ordered Sn$_{0.25}$Si$_{0.25}$Ge$_{0.5}$ (#156) / LDA (remark: doubtful: it includes the strain energy of another functional's geometry) / formation energy from the elements: 0.1 eV/atom
ordered InP$_{0.8}$As$_{0.2}$ (#82) / WC (remark: doubtful: it includes the strain energy of another functional's geometry) / formation energy from the elements: -0.2 eV/atom
RbZn2BO3H2 (R32) / SevenNet-0 (machine-learned potential) (remark: doubtful: it relaxed to a cell whose proportions differ from the given one's by over 8%) / formation energy from the elements: -1.3 eV/atom
ordered Hf$_{0.5}$Zr$_{0.5}$O$_{2}$ (#119) / PBE / formation energy from the elements: -3.4 eV/atom
Ca$_{3}$Ag$_{3}$AsP$_{2}$ (#143) / LDA (remark: doubtful: it includes the strain energy of another functional's geometry) / formation energy from the elements: -0.8 eV/atom
HfSn2GeO8 (Cm) / AM05 / formation energy from the elements: -1.9 eV/atom
W$_{2}$Nb$_{2}$S$_{7}$Se (#6) / r²SCAN+D3(BJ) / formation energy from the elements: -1.1 eV/atom
PdCo (P-3m1) / PET-OMat-S (machine-learned potential) (remark: not the ground state) / formation energy from the elements: 0.0 eV/atom
ordered Cd$_{0.5}$Zn$_{2.5}$Sb$_{2}$ (#111) / PET-OMat-S (machine-learned potential) / formation energy from the elements: 0.1 eV/atom
manganese chloride (#225) / rev-vdW-DF2 (remark: not the ground state) / formation energy from the elements: -0.9 eV/atom; vs experimental value: MnCl2 (hexagonal, R-3m): formation enthalpy -481.3 kJ/mol
TaNbW$_{5}$Mo (#160) / PET-OMat-S (machine-learned potential) / formation energy from the elements: -0.1 eV/atom
ordered WS$_{1.25}$Te$_{0.75}$ (#156) / PBE+D3(BJ) / formation energy from the elements: -0.5 eV/atom
ordered InP$_{0.25}$As$_{0.75}$ (#8) / SevenNet-l3i5 (machine-learned potential) / formation energy from the elements: -0.2 eV/atom
GdRhPdSi$_{2}$ (#129) / PBE+U / formation energy from the elements: -1.0 eV/atom
LaYSc$_{2}$O$_{6}$ (#164) / PBE (remark: doubtful: it includes the strain energy of another functional's geometry) / formation energy from the elements: -3.5 eV/atom
BaMgC2O6 (R-3m) / WC (remark: doubtful: it includes the strain energy of another functional's geometry) / formation energy from the elements: -2.2 eV/atom; vs experimental value: formation enthalpy -2.437 eV/atom (powder, 298.15 K, temperature dependence of the solubility product)